ZrSi2CGe2 (space group Imm2), +3% biaxial strain in the (100) plane by HISS -> volume 19.1 Å3/atom
MgCd4Se5 (space group R3m) by PET-OMAD-S (machine-learned potential) -> volume 27.7 Å3/atom
AlIn3Se4 (space group Pm-3m) by MACE-MPA-0 (machine-learned potential) -> volume 24.8 Å3/atom
MoIr2Si2 (space group P-3m1) by PBEsol -> volume 14.6 Å3/atom
α-ThSi2-type lanthanum disilicide by GAM (remark: doubtful: it relaxed to a cell whose proportions differ from the given one's by over 8%) -> volume 19.7 Å3/atom
ZrNi2Cd3 (space group P6/mmm) by HSE03 -> volume 17.9 Å3/atom
SrV2PdSe8 (space group P-3) by vdW-DF-cx -> volume 24.6 Å3/atom
MgAl2TiO6 (space group R-3) by r²SCAN -> volume 10.2 Å3/atom
MgCd2Se3 (space group P3m1) by WC -> volume 27.8 Å3/atom
211 MAX phase vanadium aluminum carbide, -1.5% equibiaxial strain in (11-20) by PBEsol -> volume 11.4 Å3/atom
ZnGePSb (space group Cm) by PBEsol -> volume 23.7 Å3/atom
TaPd2 (space group Immm), -2.25% equibiaxial strain in (100) by PBEsol -> volume 15.0 Å3/atom; vs observed: unstrained TaPd2 (Immm): volume 15.36 Å³/atom (diffraction)
InGa4N5 (space group I-4m2) by r²SCAN -> volume 12.1 Å3/atom
MoCo2 (space group Immm) by PBEsol -> volume 11.7 Å3/atom
CsRbAu2 (space group P4/mmm) by LDA -> volume 31.6 Å3/atom
GaB2P3 (space group P3m1), +1.6% biaxial strain in the (0001) plane by r2SCANh -> volume 14.6 Å3/atom